Simulation summary

RbCO [I4/mmm, no. 139]
functional: r²SCAN
volume: 18 Å³/atom

Tm3Cu3Sb4 [I-43d]
functional: r²SCAN
volume: 21 Å³/atom

ZrMnIr [Cmcm, no. 63]
functional: r²SCAN
volume: 16 Å³/atom

Sr5Si2N6 [P212121, no. 19]
functional: r²SCAN
volume: 16 Å³/atom

Fe9Co7 [Pm-3m]
functional: PBEsol
volume: 11 Å³/atom

PaHfTc2 [Fm-3m, no. 225]
functional: r2SCAN+rVV10
volume: 19 Å³/atom

luzonite-type InGa3As4
functional: HSE06+D3
volume: 23 Å³/atom

Pd7In3 [C2/m]
functional: r²SCAN
volume: 16 Å³/atom

BiMg2O4 [Fd-3m, no. 227]
functional: r²SCAN
volume: 12 Å³/atom

Sc2Ta3Ge4 [P21/c, no. 14]
functional: r²SCAN
volume: 17 Å³/atom

Ba4Hf3O10 [I4/mmm, no. 139]
functional: r²SCAN
volume: 15 Å³/atom

V15WP64 [C2]
functional: r²SCAN
volume: 17 Å³/atom

Zr2Ni2GaSb [R3m]
functional: r2SCAN+rVV10
volume: 18 Å³/atom

NaYI4 [P2/c, no. 13]
functional: r²SCAN
volume: 41 Å³/atom

Mg3Ir [P63/mmc, no. 194]
functional: BEEF-vdW
volume: 19 Å³/atom
lab value: volume = 18.43 Å³/atom (diffraction)

cubic perovskite lead titanate
functional: HSE06
volume: 12 Å³/atom
lab value: PbTiO3 (P4mm): volume = 12.68 Å³/atom (298 K, diffraction)